Simulation summary

* tetragonal ordered Zr₀.₅Ti₀.₅N in P4/mmm: DFT-PBEsol density of electronic states g(E) within roughly 0.2 eV on either side of the Fermi level 0.428 states/eV per atom, ⟨vF⟩ 7.103 10⁵ m/s
* Al4C2Sn in R3m, at 4 GPa: PBE+D3(BJ) density of electronic states g(E) within roughly 0.2 eV on either side of the Fermi level 0.225 states/eV per atom
* tetragonal Ag2 Cu1 Mo2 in I4mm: DFT-PBEsol density of electronic states g(E) within roughly 0.2 eV on either side of the Fermi level 0.726 states/eV per atom
* BaRu2Bi2 in I4/mmm: DFT (LDA) density of electronic states g(E) within roughly 0.2 eV on either side of the Fermi level 0.413 states/eV per atom
* trigonal Ir1 Pt1 in P3̄m1: vdW-DF-cx density of electronic states g(E) within roughly 0.2 eV on either side of the Fermi level 1.475 states/eV per atom
* rhombohedral Mo1 Nb3 O6 in R3: DFT-PBEsol density of electronic states g(E) within roughly 0.2 eV on either side of the Fermi level 0.626 states/eV per atom
* Ga3AlNSb3 in P3m1: DFT-PBE density of electronic states g(E) within roughly 0.2 eV on either side of the Fermi level 0.207 states/eV per atom
* D023 ZrAl3 in I4/mmm: DFT-PBEsol density of electronic states g(E) within roughly 0.2 eV on either side of the Fermi level 0.269 states/eV per atom
* trigonal Ag2 Bi1 Cu1 in P3m1: SCAN density of electronic states g(E) within roughly 0.2 eV on either side of the Fermi level 0.358 states/eV per atom
* tetragonal Ca2 Fe1 O6 Ti1 in P4/mmm: r2SCAN+rVV10 density of electronic states g(E) within roughly 0.2 eV on either side of the Fermi level 0.252 states/eV per atom, spin polarisation near the Fermi level -70.13 %, maximum local spin moment 2.438 μB
* B1 CdTe, -2.25% strain applied along the [110] axis: DFT-PBEsol density of electronic states g(E) within roughly 0.2 eV on either side of the Fermi level 0.427 states/eV per atom, ⟨vF⟩ 5.846 10⁵ m/s, strain energy per atom 2.153 meV atom⁻¹, applied uniaxial stress (σ > 0 for tension) -1.152 GPa
* rock-salt InN: WC density of electronic states g(E) within roughly 0.2 eV on either side of the Fermi level 0.047 states/eV per atom, Hill shear modulus 106.3 GPa, polycrystalline Young's modulus (Hill) 264.4 GPa, C11 287.5 GPa, C12 114.2 GPa, C44 121.9 GPa
* monoclinic Ag5 Cu1 Sn2 in Pm, uniaxial ε_[001] = +1%, ε⊥ = 0: RPBE density of electronic states g(E) within roughly 0.2 eV on either side of the Fermi level 0.256 states/eV per atom
* monoclinic Al1 As2 In3 N2 in Pm, -1.5% strain applied along the [100] axis: SCAN density of electronic states g(E) within roughly 0.2 eV on either side of the Fermi level 0.105 states/eV per atom
* hexagonal As2 Cl2 Ta1 W1 in P6̄m2, external pressure of 4 GPa: PBE+D3(BJ) density of electronic states g(E) within roughly 0.2 eV on either side of the Fermi level 0.500 states/eV per atom
* CdZn in P-6m2: rSCAN density of electronic states g(E) within roughly 0.2 eV on either side of the Fermi level 0.245 states/eV per atom, ⟨vF⟩ 13.15 10⁵ m/s
* 1T'-TaTe₂, +2% strain applied along the [100] axis: PBE+D3(BJ) density of electronic states g(E) within roughly 0.2 eV on either side of the Fermi level 0.352 states/eV per atom, strain energy per atom 1.631 meV atom⁻¹, applied uniaxial stress (σ > 0 for tension) 1.041 GPa
* rhombohedral Ag4 As1 Sb1 Sr1 in R3m, -2.4% strain applied along the [0001] axis: DFT-PBEsol density of electronic states g(E) within roughly 0.2 eV on either side of the Fermi level 0.142 states/eV per atom, strain energy per atom 2.913 meV atom⁻¹, applied uniaxial stress (σ > 0 for tension) -1.814 GPa
* C15 LuFe₂, spin polarisation off: LDA (VWN) density of electronic states g(E) within roughly 0.2 eV on either side of the Fermi level 2.151 states/eV per atom
* rhombohedral Cr1 Ni3 in R3̄m: DFT-PBEsol density of electronic states g(E) within roughly 0.2 eV on either side of the Fermi level 1.553 states/eV per atom, ⟨vF⟩ 2.365 10⁵ m/s, spin polarisation near the Fermi level -24.47 %, maximum local spin moment 0.377 μB
* cubic Fe1 O6 Sr1 Ti1 Zr1 in F4̄3m: DFT-PBE density of electronic states g(E) within roughly 0.2 eV on either side of the Fermi level 0.402 states/eV per atom, spin polarisation near the Fermi level -100 %, maximum local spin moment 3.548 μB
* rutile WO₂: PBE+U density of electronic states g(E) within roughly 0.2 eV on either side of the Fermi level 0.266 states/eV per atom
* tetragonal ordered In₀.₅Ga₀.₅S in P4/mmm: DFT-PBE density of electronic states g(E) within roughly 0.2 eV on either side of the Fermi level 0.386 states/eV per atom, Hill shear modulus 23.68 GPa, polycrystalline Young's modulus (Hill) 62.88 GPa, C11 94.07 GPa, C12 46.65 GPa, C13 38.23 GPa
* orthorhombic Ni1 Zr1 in Pnma: DFT (LDA) density of electronic states g(E) within roughly 0.2 eV on either side of the Fermi level 0.721 states/eV per atom
* VGeSi in Fdd2, +1.5% uniaxial strain along [100], other dimensions held: SCAN density of electronic states g(E) within roughly 0.2 eV on either side of the Fermi level 0.579 states/eV per atom
* fluorite-type GeO₂: DFT-PBE (remark: doubtful) density of electronic states g(E) within roughly 0.2 eV on either side of the Fermi level 0.038 states/eV per atom
* tetragonal Fe2 P1 in P4/nmm: DFT-PBE density of electronic states g(E) within roughly 0.2 eV on either side of the Fermi level 0.939 states/eV per atom, spin polarisation near the Fermi level -60.92 %, maximum local spin moment 1.766 μB; vs measured: Fe2 P1 (P-62m): ordered moment 0.92 μB (single crystal, for Fe, 77 K, polarized neutron diffraction at liquid-nitrogen temperature)
* trigonal Ge1 Mn1 N2 in P3m1, -2% equibiaxial strain in (0001): DFT-PBEsol (remark: not the ground state) density of electronic states g(E) within roughly 0.2 eV on either side of the Fermi level 0.478 states/eV per atom, ⟨vF⟩ 2.640 10⁵ m/s, spin polarisation near the Fermi level -49.56 %, maximum local spin moment 2.113 μB; vs measured: unstrained Ge1 Mn1 N2 (Pna21): ordered moment 3.5 μB (for Mn, 298 K)
* Ru3Ni in Immm, on the lattice of Ru3Al: TPSS density of electronic states g(E) within roughly 0.2 eV on either side of the Fermi level 1.210 states/eV per atom, ⟨vF⟩ 3.108 10⁵ m/s
* tetragonal Br2 Cl1 Cs1 Sc1 in P4/mmm: RPBE density of electronic states g(E) within roughly 0.2 eV on either side of the Fermi level 0.774 states/eV per atom
* hexagonal Au1 Gd1 In1 in P6̄2m, shear strain of +4.5% between the [112̄0] and [0001] directions: DFT-PBEsol (remark: doubtful) density of electronic states g(E) within roughly 0.2 eV on either side of the Fermi level 0.508 states/eV per atom, spin polarisation near the Fermi level -24.30 %
* cubic C1 Ge3 Si4 in P4̄3m, +1% equibiaxial strain in (111): DFT-PBEsol (remark: doubtful) density of electronic states g(E) within roughly 0.2 eV on either side of the Fermi level 0.064 states/eV per atom